Ni7PdAl4 (space group Pm) / HSE06 / electronic DOS in a window of about ±0.4 eV centered on the Fermi energy 0.370 states/eV per atom
Hf3PtS7Se (space group P3m1, #156) / SCAN / calculated lowest direct bandgap 1.629 eV
B2 TiRu (space group Pm-3m, #221) / r2SCAN / formation energy per atom -0.85 eV/atom; vs measured: formation enthalpy = -154 kJ/mol (by calorimetry)
Mo2Nb2CN (space group P3m1, #156) / HSE06 / calculated VBM–CBM gap 0.00 eV
RuNi2Ga (space group P4/mmm), on the lattice of FeNi2Ga / PBEsol / electronic DOS in a window of about ±0.2 eV centered on the Fermi energy 1.300 states/eV per atom / avg. Fermi velocity v_F 2.575 10⁵ m/s / degree of spin polarisation around E_F -6.24 %
FeCoB2 (space group Amm2) / SevenNet-0 (machine-learned potential) (remark: without LO-TO splitting) / maximum zone-center phonon frequency (no LO-TO splitting) 687 cm⁻¹
RbNaLiNiO2 (space group I-4m2, #119), at the lattice parameters of KNaLiNiO2 / AM05 / calculated VBM–CBM gap 0.00 eV
Hg6TeS3Se2, sheet, strained +2.4% along both in-plane axes / PBEsol / calculated lowest direct bandgap 0.418 eV
MgNi2Ga (space group P4/mmm, #123) / PBEsol / calculated VBM–CBM gap 0.00 eV
Hf2ZrNbS8 (space group P3m1, #156), uniaxial [1-100] strain of -1.6% / optB88-vdW / electronic DOS in a window of about ±0.4 eV centered on the Fermi energy 0.234 states/eV per atom
GaAl3P2As2 (space group Amm2, #38), ε_biax = -2.4% in the (010) plane / PBEsol / total energy per atom referenced to zero strain 12.71 meV per atom / mean in-plane stress σ_∥ (positive = tensile) -3.983 GPa
VRh3 (space group Pm-3m, #221), (001) in-plane biaxial strain of +1.6%, no out-of-plane cell relaxation / LDA / avg. Fermi velocity v_F 4.606 10⁵ m/s